{"compound": "Sn₂SSe", "space_group": "R-3m, #166", "system": "V_S⁰, 28-atom simulation cell", "method": "DFT (PBEsol)", "mean outward NN displacement Δr around the defect [Å]": -0.136, "maximum atomic displacement in the host lattice [Å]": 0.203}
{"compound": "CaF2-type cobalt disilicide", "system": "(110) slab, 9.4-Å-thick slab", "observed": "CoSi2 (Fm-3m): work function = 4.4 eV", "method": "DFT (LDA)", "work function [eV]": 5.13}
{"compound": "Ta4Co2N", "space_group": "Fd-3m", "system": "neutral Ta-on-Co antisite, 28-atom cell", "method": "DFT (r2SCAN)", "near-Fermi-level density of states (DOS, window half-width ≈ 0.4 eV) [states/eV per atom]": 0.812}
{"compound": "Ga2Al3P4As", "space_group": "Cm", "method": "PET-MAD-S 1.6 (machine-learned potential)", "isotropic shear modulus μ (Hill approximation) [GPa]": 46.64, "Young's modulus (Voigt–Reuss–Hill average) [GPa]": 116.2, "Poisson's ratio νH in the Hill approximation": 0.246, "Vickers hardness HV from an empirical formula [GPa]": 7.042, "speed of sound (longitudinal, polycrystalline) [km s⁻¹]": 6.440, "speed of sound (shear waves, polycrystal) [km s⁻¹]": 3.738}
{"compound": "Zr2Zn", "space_group": "I4/mmm", "method": "PET-MAD-S 1.6 (machine-learned potential)", "mean atomic volume [Å³/atom]": 20.4}
{"compound": "alpha-titanium monoxide", "space_group": "C2/m, #12", "observed": "a = 9.34 Å (diffraction, on the paper's own axes), density = 4.93 g/cm³ (α, monoclinic, theoretical density)", "method": "DFT (PBEsol)", "unit-cell parameter a [Å]": 9.213, "b [Å]": 4.125, "unit-cell parameter c [Å]": 5.763, "density ρ [g cm⁻³]": 5.073, "⟨dNN⟩ [Å]": 2.020, "β angle of the conventional unit cell [deg]": 107.4}
{"compound": "diamond-cubic germanium", "observed": "a = 5.65 Å (single crystal, 300 K), density = 5.323 g/cm³ (diamond cubic, 293 K)", "method": "DFT (PBEsol)", "unit-cell parameter a [Å]": 5.687, "density ρ [g cm⁻³]": 5.245, "⟨dNN⟩ [Å]": 2.463, "average distance d_avg from Ge to the 4 nearest atoms [Å]": 2.463}
{"compound": "Bi₄AsTe₄Cl", "space_group": "C2/m, #12", "method": "MACE-MPA-0+D3(BJ) (machine-learned potential)", "ΔEf [eV atom⁻¹]": -0.28}
{"compound": "Sn₂Si₃C₄Ge", "space_group": "R3m, #160", "system": "(11-20) slab, 3.4-Å-thick slab", "method": "DFT (r2SCAN)", "remark": "doubtful: it includes the strain energy of another functional's geometry", "γ_surf [J/m²]": 1.06}
{"compound": "In₄AsN₃", "space_group": "P-43m, #215", "system": "P_N, 1/12 substitution", "method": "DFT (PBE)", "unit-cell parameter a [Å]": 5.388, "average distance from the dopant site to its 4 nearest neighbors [Å]": 2.568, "relative change in mean atomic volume [%]": 3.026}
{"compound": "MgZnSe₂", "space_group": "P3m1, #156", "method": "PET-OMat-S+D3(BJ) (machine-learned potential)", "minimum optical phonon frequency ω_min at the Γ point (imaginary modes negative) [cm⁻¹]": 49.09}
{"compound": "GaSe", "system": "neutral Se vacancy in a sheet, 32-atom cell", "method": "hybrid DFT (HSE06)", "remark": "doubtful", "valence band maximum below the vacuum level [eV]": 5.89}
{"compound": "CdNiCl4", "space_group": "C2/m", "system": "sheet, 1 layer", "method": "r2SCAN+rVV10", "valence band maximum below the vacuum level [eV]": 7.79}
{"compound": "GaAl3O6", "space_group": "Cm", "method": "PBE+D3(BJ)", "electron band mass [m₀]": 0.36}
{"compound": "FeNbSe₄", "space_group": "P-6m2, #187", "system": "Ni_Fe, 1/4 substitution", "method": "rev-vdW-DF2", "unit-cell parameter a [Å]": 3.412, "unit-cell parameter c [Å]": 12.08, "average distance from the dopant site to its 6 nearest neighbors [Å]": 2.423, "relative change in mean atomic volume [%]": 0.148}
{"compound": "Mg₂Cd", "space_group": "Cmcm, #63", "system": "(001) slab, 5.0-Å-thick slab", "method": "DFT (PBE)", "⟨dNN⟩ [Å]": 3.077, "distance between the top and bottom atomic planes of the slab [Å]": 2.776, "shortest interatomic distance d_min [Å]": 3.075}